Computed values

Task: estimate the PET-OMat-S (machine-learned potential) result for cubic Ba1 Sn1 Sr1 in No. 216.
Answer: bulk modulus 22 GPa

Q: What does PET-OMat-S (machine-learned potential) give for trigonal Cu1 Ga3 Sc2 in No. 156?
A: The bulk modulus is 85 GPa.

Q: What does rVV10 give for trigonal F6 Ni1 Pb2 in No. 147?
A: The bulk modulus is 76 GPa.

Q: What does PBEsol give for CuAlTe2 in R-3m?
A: The bulk modulus is 74 GPa.

Task: estimate the HSE06 result for orthorhombic Lu1 Ni4 Sn1 in No. 65.
Answer: bulk modulus 143 GPa

Task: estimate the MACE-MPA-0 (machine-learned potential) result for orthorhombic Hg1 Mg2 Se1 Te3 Zn1 in No. 38.
Answer: bulk modulus 37 GPa

Q: What does PBEsol give for rhombohedral F1 Si1 Sr1 in No. 166?
A: The bulk modulus is 65 GPa.

Q: What does SevenNet-0 (machine-learned potential) give for tetragonal Nb2 Tl1 in No. 139?
A: The bulk modulus is 110 GPa.

Q: What does PBEsol give for W5Nb4 in C2/m?
A: The bulk modulus is 256 GPa.

Q: What does PET-OMAD-S (machine-learned potential) give for parascandolaite (potassium magnesium fluoride)?
A: The bulk modulus is 72 GPa.
In the lab, it shows a bulk modulus of 75.6 GPa (298 K, ultrasonic pulse superposition).

Q: What does rVV10 give for monoclinic As1 P5 Sn6 in No. 8?
A: The bulk modulus is 34 GPa.

Q: What does PET-OMAD-S (machine-learned potential) give for tetragonal Al3 Cu1 Rh2 in No. 123?
A: The bulk modulus is 164 GPa.